Computed values

PET-OMAD-S (machine-learned potential) predicts that 2H delafossite CuInO2 (+3% strain applied along the [0001] axis) has a lowest zone-center optical phonon frequency (negative if imaginary) of 38.76 1/cm.

r²SCAN gives GeSi3 (space group P-4m2) a lowest zone-center optical phonon frequency (negative if imaginary) of 133.8 1/cm.

SevenNet-0 (machine-learned potential) gives the ruthenium nickel germanide RuNiGe2 (space group P4/mmm) ((001) biaxial strain, ε = +1.5%) a lowest zone-center optical phonon frequency (negative if imaginary) of -67.35 1/cm.

Measurements on LuTaO4 (M'-type fergusonite, P2/a, P2/c) at ambient pressure find an electronic permittivity of 4.18 (ceramic, 300 K, infrared reflectivity fit). GGA-PBE predicts that LuTaO4 (space group P-4m2) (at 10 GPa) has a lowest zone-center optical phonon frequency (negative if imaginary) of -137.9 1/cm, a ⟨ε∞⟩ of 5.920, an isotropically averaged refractive index n(λ → ∞) of 2.433 and a linear birefringence (e-ray index minus o-ray index) of -0.251.